Simulation summary

When Ta₃VS₁₀ (P4mm, tetragonal) is calculated with revPBE, the computed band gap E_g is 0.00 eV.
We ran PBE on ordered Hf₀.₅Zr₀.₅SiO₄ (I4̄m2, tetragonal) (under uniaxial strain of -2.4% in the [100] direction) and found that its computed band gap E_g is 4.67 eV.
When Li₂NbSbO₆ (R3, rhombohedral) (R3-type order, 77% pairs of dissimilar atoms) is calculated with HSE06@PBE, the computed band gap E_g is 4.79 eV.
When BaPbHf₂O₆ (Pmm2, orthorhombic) is calculated with GW (G₀W₀@PBE), the computed band gap E_g is 4.36 eV.
We ran HSE06@PBE on B2 rubidium chloride (-1.2% (110) biaxial strain) and found that its computed band gap E_g is 6.48 eV. When unstrained RbCl (rocksalt, Fm-3m) is measured, the band gap is 8.2 eV (80 K, direct, Γ15(3/2)-Γ1 interband threshold, optical absorption).
When LiNbO3-type lithium metatantalate is calculated with PBEsol, the computed band gap E_g is 3.68 eV. As measured, LiTaO3 (R3c) has a band gap of 4.64 eV (optical absorption edge).
We ran GFN1-xTB (tight binding) on a sheet of PtS₂ (platinum disulphide) and found that its computed band gap E_g is 1.50 eV.
When KBe₂BO₃F₂ (R32, rhombohedral) (at 5 GPa) is calculated with r²SCAN, the computed band gap E_g is 8.15 eV. Experiment gives KBe2BO3F2 (R32) at ambient pressure an optical gap of 8.45 eV (UV absorption edge).